r2SCAN+D3(BJ) gives Si at the Se position (Si(Se)) in kawazulite (Bi2Te2Se) (1-in-7 replacement) a unit-cell parameter a of 4.284 Å, a lattice parameter c of 30.74 Å, an avg. dopant–NN distance (6 neighbors) of 2.961 Å and a relative change in volume per atom of -1.716 %.
MACE-MPA-0 (machine-learned potential) predicts that the ScZr2Co(100) surface [Pnma, No. 62] (12.3 Å thick film) has an E_surf of 1.7 J/m^2.
HSE03 predicts that Sc3In2GaN6 [Pm, No. 6] has a calculated widest DOS gap near the Fermi level E_F of 1.799 eV and a calculated HOMO-LUMO gap of 1.799 eV.
N12 gives a neutral Sn-site vacancy (V(Sn)) in ordered Sn0.25Ge0.75 [Pmm2, No. 25] (32-atom host supercell, Sn-rich regime) (remark: doubtful: it includes the strain energy of another functional's geometry) an E_f of 1.9 eV.
r2SCAN+SOC gives Ba2Au5Ga [I4mm, No. 107] an electronic density of states near the Fermi level (within about 0.2 eV) of 0.386 states/eV per atom.
LDA (VWN) gives Hf4AuSiC2 [Amm2] an electronic density of states near the Fermi level (within about 0.4 eV) of 0.460 states/eV per atom.
LDA gives Cd at the Zn position (Cd(Zn)) (site 2 of 2) in ZnSbN [Cm, No. 8] (1-in-10 replacement) (remark: doubtful: the average over energy may be far from the value at the Fermi level itself, and can even change the other way) an electronic density of states near the Fermi level (within about 0.4 eV) of 0.197 states/eV per atom.
HSE06 predicts that In at the Zn position (In(Zn)) in Sr2Zn2Sb2O [P63/mmc, No. 194] (1-in-12 replacement) (remark: doubtful: it includes the strain energy of another functional's geometry) has a substitution energy E_sub of 1.4 eV.
r2SCAN gives N at the C position (N(C)) in V3AlC2 [P63/mmc, No. 194] (1-in-16 replacement) a substitution energy E_sub of -1.0 eV.
PBEsol gives the SnPtO4(100) surface [Cmmm, No. 65] (9.8 Å thick film) an E_surf of 1.6 J/m^2.
PBEsol gives the Ti5TaRu6(001) surface [Immm, No. 71] (13.0 Å thick film) a work function φ of 4.6 eV.
PBEsol gives a thin (10-10)-oriented layer of La6GaSn2 (approximately 7 Å thick, indexed in the ordered unit cell, with Ce on the outermost La sites) an electronic density of states near the Fermi level (within about 0.2 eV) of 2.826 states/eV per atom, a spin polarization P close to the Fermi level of 58.24 % and a largest on-site spin moment of 1.033 Bohr magnetons.
MACE-MPA-0 (machine-learned potential) gives the Ir2PtNiAl4(110) surface [P4mm, No. 99] (8.3 Å thick film) an E_surf of 1.5 J/m^2.
r2SCAN predicts that Co at the Fe position (Co(Fe)) in SrAcFeO4 [I4mm, No. 107] (1-in-5 replacement) has a unit-cell parameter a of 3.884 Å, a lattice parameter c of 12.98 Å, an avg. dopant–NN distance (4 neighbors) of 1.920 Å and a relative change in volume per atom of -1.143 %.
PBEsol predicts that Ir substituting for Se (site 3 of 3) in ZrSe3 [P21/m] (1 in 24) has an electronic density of states near the Fermi level (within about 0.4 eV) of 0.327 states/eV per atom.
r2SCAN gives the ordered PbS0.6Se0.4(100) surface [C2/m, No. 12] (12.2 Å thick film) an E_surf of 0.4 J/m^2.
PET-OMat-S (machine-learned potential) gives SrCuZn3 [Cmcm, No. 63] (remark: without LO-TO splitting) a top zone-centre optical mode of 181 1/cm.
HSE12 gives the Cs2AgAuTe2(11-20) surface [P-6m2, No. 187] (7.1 Å thick film) a calculated E_g of 2.6 eV.
HISS gives a neutral Pd-on-Mn antisite defect (Pd(Mn)) in L12 MnPd3 (periodic cell with 32 atoms) (remark: doubtful) a spin polarization P close to the Fermi level of -40.94 % and a cell spin magnetic moment of 38.2 Bohr magnetons.
r2SCAN gives the AuAgIn(100) surface [I4mm, No. 107] (10.7 Å thick film) an E_surf of 0.8 J/m^2.
LDA predicts that a neutral Y-site vacancy (V(Y)) in YMnRuC2 [I-4m2, No. 119] (vs. pure elements, 25 atoms/cell) (remark: doubtful: it includes the strain energy of another functional's geometry) has an E_f of 4.0 eV.
PBEsol gives the Mg3Ge2(100) surface [P43212, No. 96] (8.0 Å thick film) an E_surf of 0.7 J/m^2.
AM05 predicts that a neutral Y vacancy in Na2YScSe4 [P2/m] (32-atom cell) (remark: doubtful: the moment doesn't fit the electron count, so bands are partly filled on this k-mesh) has a cell spin magnetic moment of 1.997 Bohr magnetons and a largest on-site spin moment of 0.203 Bohr magnetons.
When Cd2SnO4 (Pbam) is measured, the volume is 12.51 Å³/atom (diffraction). MACE-MPA-0+D3(BJ) (machine-learned potential) gives cadmium stannate [Pbam, No. 55] a volume per atom of 13 Å³/atom.
r2SCAN predicts that Nb substituting for Mo in WMoSSe3 [P-6m2] (1 in 6) (remark: doubtful) has a cell spin magnetic moment of 0.000 Bohr magnetons and a largest on-site spin moment of 0.000 Bohr magnetons.
SG4 gives the (010) surface of PtGeSb [P21/c] (6.4 Å film) a calculated E_g of 0.0 eV.
HSE06 gives P at the S position (P(S)) in Cu2Al2STe3 [C2, No. 5] (1-in-4 replacement) a calculated widest DOS gap near the Fermi level E_F of 1.841 eV and a calculated HOMO-LUMO gap of 0.000 eV.
PBEsol gives the EuPd3(111) surface [Pm-3m, No. 221] (9.5 Å thick film) a work function φ of 3.7 eV.
r2SCAN gives a free-standing 2D crystal of ordered GeS1.5Te0.5 a work function φ of 5.4 eV.
PBEsol gives Nb4CrN5 [I4/m, No. 87] a ΔE_f of -1.0 eV/atom.
PBEsol gives TiTaNbMo6 [P312] a ΔE_f of -0.1 eV/atom.
LDA gives the Ag2GeS2Se(110) surface [Cmc21, No. 36] (12.0 Å thick film) (remark: doubtful: it includes the strain energy of another functional's geometry) an E_surf of 0.4 J/m^2.